First-principles data

crystal	space group	system	functional	remark	result	expt.
CuMgO2	C2/m, no. 12	-	r²SCAN	-	largest site-resolved magnetic moment 0.66 μB; saturation magnetization 0.00 T; E(lowest non-FM order) − E(FM) -8 meV per magnetic atom	-
pyrochlore Lu2Sn2O7	-	-	HSE06	-	theoretical direct band gap 4.42 eV; theoretical E_g^SOC 4.40 eV	-
Fe5C2	C2/c	-	r²SCAN	-	largest site-resolved magnetic moment 2.46 μB; saturation magnetization 2.01 T; modulus of the electron spin polarization P(E_F) 38 %; E(lowest non-FM order) − E(FM) 35 meV per magnetic atom	-
galaxite (MnAl2O4)	-	(331) surface plane	r2SCAN+U	may be polar	γ_surf 1.93 J m-2	-
Hf2Se	P63/mmc, no. 194	(0001) surface plane	r2SCAN+rVV10	-	vacuum work function 4.97 eV	-
aragonite CaCO3	Pnma, no. 62	-	AMSET without the carriers' screening of phonons (r2SCAN's bands fitted to HSE06's, with spin-orbit coupling)	-	electron mobility at 600 K (AMSET) 2 cm2/V·s; AMSET-calculated power factor (PF) at 600 K, maximised over electron concentration 1.0 μW/(cm K²); AMSET thermopower at n = 10¹⁹ cm⁻³ and T = 600 K -357 uV/K; zT_max (n-type, 600 K, assumed κ_lat) 0.06; AMSET electron mobility along the second-best axis at 600 K 2 cm2/V·s; polar optical phonon scattering rate of electrons in the pure crystal at 600 K 706.2 per ps	-
Ta2Fe3Ge	P63/mmc, no. 194	(11-20) surface plane	r²SCAN	-	vacuum work function 4.27 eV	-
HfTe3	P21/m, no. 11	-	r2SCAN+D4	-	elastic shear modulus 18 GPa; modulus of elasticity in tension 44 GPa	-
sulvanite-type Cu3VSe4	-	temperature: 300	Boltzmann equation in the hybrid HSE06	-	average κ_L at 300 K (HSE06, BTE) 5.40 W m-1 K-1; lattice thermal conductivity along the least conductive direction at 300 K (BTE, HSE06) 5.40 W m-1 K-1; highest-to-lowest directional ratio of lattice thermal conductivity κ_l at 300 K obtained by solving the BTE with HSE06 1.00; avg. phonon linewidth/frequency (300 K, BTE, HSE06) 1.77 %; off-diagonal share of the lattice thermal conductivity at 300 K in an HSE06 BTE calculation 1.33 %	thermal conductivity 4.27 W/(m K) (295 K, laser flash)
CuHgSI	Pna21, no. 33	-	an optimally tuned hybrid (PBE-based)	-	tuned percentage of short-range HF exchange 26.9 %; mean-square spread of the Wannier orbital chosen for optimal tuning 0.69 Å²	-
AgCd2AlS4	I-42m	-	Boltzmann equation in the hybrid HSE06	-	off-diagonal share of the lattice thermal conductivity at 300 K in an HSE06 BTE calculation 3.14 %; highest-to-lowest directional ratio of lattice thermal conductivity κ_l at 300 K obtained by solving the BTE with HSE06 1.07; lattice thermal conductivity along the least conductive direction at 300 K (BTE, HSE06) 2.74 W m-1 K-1; avg. phonon linewidth/frequency (300 K, BTE, HSE06) 2.51 %; directionally averaged HSE06 κ_L at 300 K 2.9 W m-1 K-1	-
CePd2Zn3	P6/mmm, no. 191	-	r²SCAN	-	volume per atom 17.7 Å³/atom	-
K2MgSnTe4	I-42m, no. 121	(100) surface plane	r2SCAN+rVV10	-	γ_surf 0.30 J m-2	-
ScAl2Ge2	P-3m1	-	r2SCAN, with independent particles	-	k_film(193 nm) 2.66; index of refraction of the film at 193 nm 0.91; thickness giving an optical density (OD) of 3 at a wavelength of 193 nm 42 nm	-
ordered Ta0.5Nb0.5O2	I41/a, no. 88	temperature: 300	Boltzmann equation in r2SCAN	-	mean relative phonon linewidth at 300 K (BTE, r2SCAN) 3.16 %; wave-like tunneling fraction of the lattice thermal conductivity at 300 K from the Boltzmann transport equation with r2SCAN 23.31 %	-
MgIrO4	P21/c	-	r²SCAN	-	bulk modulus K 167 GPa	-
Mn3Ga4	C2/m, no. 12	-	r²SCAN	-	density ρ 6.78 g/cm3; decomposition energy ΔE_d (compound minus competing phases) 65 meV atom⁻¹; cohesive energy per atom 3.15 eV atom⁻¹; D(E_F) 0.41 per eV per atom	-
La2Rh3Bi2	Pmmn, no. 59	-	Meep, on r2SCAN+rVV10	-	wire-grid polarisation extinction ratio for 365 nm light 28.2 dB; wire grid polarizer transmission (365 nm) 65 %	-
Mg2HgZn2Se5	C2, no. 5	temperature: 300, grain: 20, mass of: Hg, mass: 65.4	Boltzmann equation in r2SCAN, with Hg's mass set to 65.4	-	mean phonon thermal conductivity κ_ph for 20 nm grains at 300 K from the Boltzmann transport equation with r2SCAN force constants and an altered mass for one atomic species 1.29 W m-1 K-1	-
TlScCr2O8	P-3m1	-	r2SCAN+U	-	elastic shear modulus 20 GPa; modulus of elasticity in tension 52 GPa	-
RbHfF5	P21/c	-	HSE06	-	theoretical band gap E_g 9.10 eV	-
Ti2C	R-3m, no. 166	spin-orbit: if heavy	anisotropic Eliashberg theory in r2SCAN	-	superconducting transition temperature from anisotropic Eliashberg theory in r2SCAN, including any correction for spin-orbit coupling 0.6 K	-
SrNb2O4	Pbcm, no. 57	-	r2SCAN, at 300 K with vibrations	-	r2SCAN volume at 300 K including vibrational effects 13.52 Å³/atom	-
NaZnSb2	Pmmn, no. 59	-	r2SCAN+rVV10, with independent particles	-	k_film(193 nm) 1.93; index of refraction of the film at 193 nm 0.76	-
Sc2Co	I4/mcm	-	r2SCAN+rVV10	-	volume per atom 18.6 Å³/atom	volume 19.04 Å³/atom (diffraction)
MgPdAu4	C2/m, no. 12	-	r²SCAN	-	net spin moment 0.00 μB/atom	-
TiRhAs	Pnma, no. 62	-	PBEsol	-	ΔE_f -0.94 eV atom⁻¹	-
ordered Sc0.5In0.5N	Pmc21, no. 26	-	HSE06	-	theoretical band gap E_g 2.81 eV	-
SnTe5	P2/m, no. 10	-	HSE06	-	net spin moment 0.00 μB/atom	-
Ba5CdAl5	P-6m2, no. 187	-	r2SCAN, from the optical spectrum	-	ħω_p (Drude) 2.15 eV	-
Ho5Tl4	P63/mcm, no. 193	-	r2SCAN+rVV10	4f moments left out	net spin moment 0.00 μB/atom	-
Ga2GeO5	P-1, no. 2	-	r²SCAN	-	lattice thermal conductivity along the a axis at 300 K from the Boltzmann transport equation with r2SCAN 10.52 W m-1 K-1; κ_L along b at 300 K (r2SCAN, phonon BTE) 8.59 W m-1 K-1; phonon thermal conductivity along the c axis at 300 K from r2SCAN Boltzmann transport calculations 10.39 W m-1 K-1; phonon MFP at 50% of cumulative κ_L at 300 K from the Boltzmann transport equation with r2SCAN 96.6 nm; isotropic average of the lattice thermal conductivity tensor at 300 K without isotopic disorder (phonon Boltzmann equation, r2SCAN meta-GGA) 9.79 W m-1 K-1; four-phonon contribution to the total scattering rate of heat-carrying phonons at 300 K (BTE, r2SCAN) 3.8 %	-